First-principles data

* Hf3ZrN4 in Pmmm: AM05 calculated band gap 0.0 eV
* trigonal mercuric telluride in P3₂21, No. 154, (112̄0) plane strained biaxially by -1%: GLLB-SC calculated smallest direct gap 1.300 eV [observed: unstrained HgTe (F-43m): band gap = 0 eV (a semimetal, at an unstated temperature)]
* hexagonal NaAgLiSb in P6₃mc, No. 186: PET-OMat-S (machine-learned potential) formation energy -0.3 eV/atom
* cubic NaPN₂ in Fd3̄m, No. 227: MN12-SX calculated smallest direct gap 1.269 eV
* zinc blende nickel mononitride, keeping the MnN lattice: DFT (LDA) density of states within about 0.2 eV of the Fermi level 0.819 states/eV per atom, mean Fermi velocity 5.204 10⁵ m/s, largest spin moment on one atom 0.000 μB
* SrSF6 in C2/m: hybrid DFT (HSE06) lowest optical phonon at the zone centre (negative if imaginary) -245.7 cm⁻¹
* monoclinic P₂Se in P2₁/m, No. 11: PET-MAD-S 1.6+D3(BJ) (machine-learned potential) (remark: without LO-TO splitting) highest zone-center phonon 418 cm-1
* tetragonal La₆InAgZn₄ in I4/mmm, No. 139, ε_[001] = +1.2%, uniaxial: PET-OMat-S (machine-learned potential) (remark: without LO-TO splitting) highest zone-center phonon 126 cm-1
* monoclinic VMo₂S₄ in C2/m, No. 12: DFT (PBEsol) (remark: not the ground state) volume 15 Å³/atom [observed: volume = 16.03 Å³/atom (diffraction)]
* orthorhombic Ba₂ScAlO₅ in Imma, No. 74: hybrid DFT (HSE06) calculated smallest direct gap 4.734 eV
* rhombohedral CaScTeSe in R3m, No. 160, keeping the CaYTeSe lattice: rev-vdW-DF2 density of states within about 0.2 eV of the Fermi level 0.625 states/eV per atom, mean Fermi velocity 3.574 10⁵ m/s
* orthorhombic RuPtGeSi in Pmc2₁, No. 26: MACE-MPA-0 (machine-learned potential) bulk modulus 162 GPa
* tetragonal W₂AlSi₃ in P4mm, No. 99: mBEEF formation energy -0.2 eV/atom
* rhombohedral NiSnF₆ in R3̄, No. 148, at p = 10 GPa: HSEsol magnetic moment 0.2 μB/atom
* antiperovskite Ba₃SnO in Pm3̄m, No. 221: hybrid DFT (HSE06) volume 33 Å³/atom [observed: volume = 32.34 Å³/atom (diffraction)]
* orthorhombic BaMg₃O₄ in Cmmm, No. 65: DFT (PBEsol) (remark: without LO-TO splitting) highest zone-center phonon 573 cm-1